First-principles data

With r2SCAN, we obtain for the (11-20) surface of Ti2GaB2 in P-6m2 a work function of 3.73 eV.
Calculations on a (121) slab of orthorhombic yttrium nickel oxide (YNiO3) in #62 with r2SCAN yield a work function of 5.91 eV.
With r2SCAN, we obtain for the tetragonal Ni5SiB2 (102) surface in #140 (no spin) a work function of 5.07 eV.
Calculations on the (112) surface of Fe6CoRh2 in I4/mmm with r2SCAN yield a work function of 4.48 eV.
With r2SCAN, we obtain for the (0001) surface of Lu2Fe3Ru in P63/mmc a work function of 3.32 eV.
With r2SCAN+rVV10, we obtain for a (01-11) slab of trigonal Co2Zn intermetallic in #164 a work function of 4.97 eV.
With r2SCAN, we obtain for a (101) slab of tetragonal TmFePd6 intermetallic in #123 a work function of 4.36 eV.
Calculations on a (21-30) slab of breithauptite (NiSb) in #194 (no spin) with r2SCAN yield a work function of 4.53 eV.
With r2SCAN, we obtain for a (100) slab of orthorhombic MnPd2Zn intermetallic in #51 a work function of 4.41 eV.
Calculations on a (10-1) slab of monoclinic MoCo intermetallic in #11 with r2SCAN yield a work function of 4.08 eV.
Calculations on the (010) surface of TaMnAl in Cmcm with r2SCAN yield a work function of 4.38 eV.
With r2SCAN, we obtain for a (101) slab of tetragonal erbium iron carbide (ErFeC) in #131 a work function of 3.07 eV.
Calculations on the (011) surface of HfAsTe in Immm with r2SCAN+rVV10 yield a work function of 5.05 eV.
Calculations on a (11-22) slab of trigonal magnesium vanadium molybdenum nitride (Mg2V3Mo6N12) in #162 with PBEsol yield a work function of 4.45 eV.
Calculations on a (331) slab of cubic radium germanide (Ra2Ge) in #225 with r2SCAN yield a work function of 2.20 eV.
Calculations on a (112) slab of tetragonal zirconium tantalum tungsten carbide (Zr2TaW2C3) in #139 with r2SCAN yield a work function of 3.52 eV.
With r2SCAN, we obtain for the (100) surface of MnTe2 in Fd-3m a work function of 5.19 eV.
Measurements on Cu3P (P63cm) find a work function of 5.2 eV (photoelectron yield spectroscopy). With r2SCAN+rVV10, we obtain for the hexagonal Cu3P (11-20) surface a work function of 4.19 eV.
Calculations on a (20-21) slab of hexagonal tungsten rhenium osmium carbide (WRe2Os2C2) in #194 with r2SCAN yield a work function of 5.14 eV.
Calculations on a (40-1) slab of monoclinic Mn5PdPt4 intermetallic in #12 with r2SCAN yield a work function of 4.34 eV.
With r2SCAN, we obtain for a (10-10) slab of hexagonal Ti2CuZn3 intermetallic in #194 a work function of 3.99 eV.
Calculations on the monoclinic HgGeSe (110) surface in #11 with r2SCAN+rVV10 yield a work function of 4.08 eV.
Calculations on a (210) slab of cubic chromium germanide (CrGe) in #198 with r2SCAN yield a work function of 4.54 eV.
Calculations on a (102) slab of tetragonal Ti2NbSn intermetallic in #131 with r2SCAN yield a work function of 4.04 eV.
With r2SCAN, we obtain for a (221) slab of cubic ScNi intermetallic in #221 (no spin) a work function of 3.37 eV.
Calculations on a (110) slab of monoclinic lutetium cobalt carbide (LuCoC) in #14 (no spin) with r2SCAN yield a work function of 3.15 eV.
Calculations on a (101) slab of monoclinic manganese nickel gallium arsenide (Mn2Ni2GaAs) in #11 with r2SCAN yield a work function of 4.36 eV.
Calculations on the Cr3Si-type Nb3Al (321) surface with PBEsol yield a work function of 3.89 eV.
With r2SCAN, we obtain for the (112) surface of FeIr3 in I4/mmm a work function of 5.23 eV.
Calculations on a (101) slab of tetragonal vanadium silicide (V5Si3) in #140 with r2SCAN yield a work function of 4.30 eV.
With r2SCAN, we obtain for a (11-23) slab of rhombohedral hafnium oxide (Hf3O) in #167 a work function of 3.88 eV.
With r2SCAN, we obtain for a (10-17) slab of rhombohedral vanadium chromium carbide (V2Cr2C3) in #166 a work function of 4.35 eV.